[r²SCAN0] LiZnP [F-43m]: volume = 15 Å³/atom; vs expt.: volume 16.08 Å³/atom (diffraction)
[SCAN] Mg2Cu [Fddd]: volume = 17 Å³/atom; vs expt.: volume 18.22 Å³/atom (diffraction)
[PBE+U] K2CrO4 [Pnma]: volume = 18 Å³/atom; vs expt.: volume 16.84 Å³/atom (diffraction)
[RPBE] V2AlC MAX phase [P63/mmc]: volume = 12 Å³/atom
[r²SCAN] orthorhombic aluminum tungstate: volume = 15 Å³/atom
[r²SCAN-L] D022 tantalum trialuminide [I4/mmm, No. 139]: volume = 16 Å³/atom; vs expt.: volume 15.75 Å³/atom (293 K, diffraction)
[r²SCAN] Ru₃Ba₄O₁₀ [Cmce, No. 64]: volume = 15 Å³/atom
[SCAN] Na [Im-3m]: volume = 37 Å³/atom; vs expt.: volume 39.49 Å³/atom (293 K, diffraction)
[revTPSS] LaCuOS (lanthanum copper oxysulfide) [P4/nmm, No. 129]: volume = 17 Å³/atom; vs expt.: volume 17.00 Å³/atom (diffraction)
[r²SCAN+D4] rock-salt rubidium hydride: volume = 26 Å³/atom; vs expt.: volume 27.35 Å³/atom (298 K, diffraction)
[BEEF-vdW] cubic gallium arsenide: volume = 24 Å³/atom; vs expt.: volume 22.59 Å³/atom (diffraction)
[vdW-DF3-opt2] CaIrO3 [Cmcm]: volume = 11 Å³/atom; vs expt.: volume 11.31 Å³/atom (205 K, diffraction)
[PET-MAD (a learned potential that was trained on r²SCAN), at its own relaxed structure and not DFT's] cotunnite-type barium hydride: volume = 18 Å³/atom; vs expt.: volume 18.54 Å³/atom (diffraction)
[HSE06+D3] Bi₃FeMo₂O₁₂ (bismuth iron molybdate) [C2/c, No. 15] (remark: D3 may have made this false): volume = 13 Å³/atom
[HSE06+D3] hausmannite (manganese(II,III) oxide) (remark: D3 may have made this false): volume = 11 Å³/atom; vs expt.: volume 11.16 Å³/atom (diffraction)
[PBEsol] Na2Be4(B2O5)(BO3)2 [P1]: volume = 10 Å³/atom